{"formula": "Mg4La3Sc", "sg": "#123", "case": "point defect Li_Mg (9-fold site), doped with 25% lithium", "xc": "HSE06", "density of states N(E) averaged over approximately EF ± 0.4 eV [states/eV per atom]": 0.786}
{"formula": "Nb4CoRu3Al2", "sg": "#5", "xc": "PET-OMat-S (machine-learned potential)", "remark": "doubtful: the cell and its end members may not have kept one structure", "mixing enthalpy with respect to Immm Nb2Co2Al and Immm Nb2Ru2Al [meV/atom]": 7.310}
{"formula": "(0001)-oriented Mg4In3 surface", "sg": "#176", "case": "slab thickness = 7.9 Å", "xc": "HSE06", "remark": "doubtful", "density of states N(E) averaged over approximately EF ± 0.2 eV [states/eV per atom]": 0.334}
{"formula": "(110)-oriented YTaN2O surface", "sg": "#26", "case": "slab thickness = 9.0 Å", "xc": "r2SCAN+rVV10", "computed band gap [eV]": 2.06, "measured": "bulk YTaN2O (alloy, Pnma): band gap 2.1 eV (diffuse reflectance)"}
{"formula": "potassium dichloroiodate(I) (KICl2)", "sg": "#194", "case": "point defect Ba_K, site fraction 1/8", "xc": "r²SCAN", "lattice parameter along the a axis [Å]": 4.945, "lattice constant c [Å]": 15.83, "average nearest-neighbor distance at the 6-coordinate dopant site [Å]": 3.089, "volumetric strain based on volume per atom [%]": 0.678}
{"formula": "SnGe3Si9C", "sg": "Cm", "xc": "GGA-PBEsol", "E_form [eV/atom]": 0.14}
{"formula": "(110)-oriented MnAl4 surface", "sg": "#87", "case": "slab thickness = 4.4 Å", "xc": "LDA", "net magnetization [μ_B/atom]": 0.45}
{"formula": "Co2Ga2Ge", "sg": "P-3m1", "case": "Si substituting for Ga, 1 in 12", "xc": "HISS", "density of states N(E) averaged over approximately EF ± 0.4 eV [states/eV per atom]": 0.370}
{"formula": "silver indium diselenide (AgInSe2)", "sg": "#166", "xc": "HSE06", "computed width of the largest electronic gap close to EF [eV]": 0.348, "computed E_LUMO − E_HOMO [eV]": 0.348, "measured": "AgInSe2 (chalcopyrite, I-42d): band gap 1.24 eV"}
{"formula": "β-tungsten diphosphide", "case": "point defect Pb_W, site fraction 1/12", "xc": "r2SCAN+SOC", "remark": "doubtful: it includes the strain energy of another functional's geometry", "ΔE_sub [eV]": 5.51}
{"formula": "CoBiS2", "sg": "#12", "xc": "r²SCAN", "bulk modulus K [GPa]": 94}
{"formula": "Ti4TaV3C4", "sg": "#160", "case": "point defect Vac_C^{0} (next to 3 Ti and 3 V), 24 atoms/cell", "xc": "MS-PBEl", "remark": "doubtful: the average over energy may be far from the value at the Fermi level itself, and can even change the other way", "density of states N(E) averaged over approximately EF ± 0.4 eV [states/eV per atom]": 0.817}
{"formula": "(100)-oriented Ti3CN2 surface", "sg": "#129", "case": "slab thickness = 6.0 Å", "xc": "HSE06", "density of states N(E) averaged over approximately EF ± 0.2 eV [states/eV per atom]": 0.345}
{"formula": "In2GaSe3", "sg": "#12", "case": "point defect V_In^{0} (next to 1 In and 3 Se), 36 atoms/cell", "xc": "HSE06+D3(BJ)", "remark": "doubtful", "computed width of the largest electronic gap close to EF [eV]": 0.846}
{"formula": "AgZn2GaO4", "sg": "#121", "case": "point defect Mg_Ag, site fraction 1/4", "xc": "HSE06", "remark": "doubtful: it includes the strain energy of another functional's geometry", "ΔE_sub [eV]": -3.69}
{"formula": "ZrTiN2", "sg": "P-3m1", "xc": "HISS", "density of states N(E) averaged over approximately EF ± 0.4 eV [states/eV per atom]": 0.291}
{"formula": "MgCd2O3", "sg": "#36", "xc": "r2SCAN+D3(BJ)", "computed direct band gap [eV]": 1.321}
{"formula": "ZrTi3Co4Ge4", "sg": "Pm", "xc": "PET-OMat-S (machine-learned potential)", "volume [Å3/atom]": 14.3}
{"formula": "(001)-oriented CaMgGe surface", "sg": "#62", "case": "slab thickness = 8.3 Å", "xc": "HSE06", "ionization potential (IP) [eV]": 2.73}
{"formula": "(100)-oriented CaZn2GaAl surface", "sg": "#44", "case": "slab thickness = 12.2 Å", "xc": "vdW-DF-cx", "workfunction [eV]": 3.61}
{"formula": "Li4NpO5", "sg": "#87", "xc": "HISS", "maximum spin magnetic moment on a single atom [Bohr magnetons]": 0.944}
{"formula": "(101)-oriented Ba4SnP surface", "sg": "#123", "case": "slab thickness = 13.7 Å", "xc": "r2SCAN+SOC", "remark": "doubtful: it includes the strain energy of another functional's geometry", "specific surface energy [J m-2]": 0.36}
{"formula": "YCuZn", "sg": "P-62m", "case": "(10-10) surface, 12.2 Å film", "xc": "GGA-PBEsol", "specific surface energy [J m-2]": 1.63}
{"formula": "LaYMo2O8", "sg": "#119", "xc": "r²SCAN", "volume [Å3/atom]": 15.2}